Computed values

Formula & Symmetry & System & Theory & Remark & Result & measured \\
\hline
beta-tungsten silicide (0001) & - & 13.3 Å film & PW91 & - & work function 4.33 eV & WSi2 (I4/mmm): work function = 4.62 eV \\
tetragonal barium dioxide (001) & No. 139 & 3.5 Å film & DFT (LDA) & doubtful: it includes the strain energy of another functional's geometry & surface energy 0.48 J/m2 & - \\
Si2N2O & Cmc21 & (110) surface, 4.7 Å film & DFT-PBEsol & - & calculated smallest direct gap 3.581 eV & - \\
chalcopyrite MgSnAs$_2$ & No. 122 & antimony-on-magnesium substitution, 1 in 8 & TPSS & - & calculated gap between filled and empty levels 0.000 eV & - \\
GaAlAs2 & P3m1 & neutral As vacancy (site 2 of 6), 48-atom cell & HSEsol & doubtful & net spin moment of the cell 0.500 μB; largest spin moment on one atom 0.039 μB & - \\
palladium diselenide & No. 61 & neutral selenium-on-palladium antisite defect, 24-atom cell & DFT-r2SCAN & - & density of states within about 0.4 eV of the Fermi level 0.523 states/eV per atom & - \\
galena (PbS) & Fm-3m & (110) surface, 12.5 Å film & DFT-PBEsol & - & surface energy 0.42 J/m2 & - \\
FeCo$_2$Pd$_5$ & No. 6 & - & vdW-DF-cx & - & net moment 1.03 μB/atom & - \\
CdHgSSe & No. 25 & - & DFT-r2SCAN & - & calculated gap between filled and empty levels 0.245 eV & - \\
Ru2Al3 & I4/mmm & neutral Al-on-Ru antisite, 25-atom cell & DFT-r2SCAN & - & mean outward shift of the defect site's first shell of neighbours 0.035 Å; largest shift of a host atom 0.129 Å & - \\
TiVO$_4$ (100) & No. 113 & 4.6 Å film & DFT-PBEsol & - & work function 5.16 eV & - \\
Ni$_2$Cu$_3$ (001) & No. 12 & 4.0 Å film & DFT-r2SCAN & - & net moment 0.34 μB/atom & - \\
RuB2 & Pmmn & - & MACE-MPA-0 (machine-learned potential) & - & volume 8.9 Å³/atom & volume = 8.97 Å³/atom (diffraction) \\
WMo$_3$S$_4$Se$_4$ & No. 156 & neutral sulfur-site vacancy (site 1 of 4), 36-atom cell, from the pure elements & MACE-MPA-0 (machine-learned potential) & doubtful: it includes the strain energy of another functional's geometry & defect formation energy 3.03 eV & - \\
HfZrSiGeO$_8$ & No. 82 & - & DFT-PBE & doubtful & hole mass (harmonic mean over directions) 1.516 m_e & - \\
Ti$_6$NbMoCo$_{16}$ & No. 121 & - & SevenNet-l3i5 (machine-learned potential) & - & volume 12.3 Å³/atom & - \\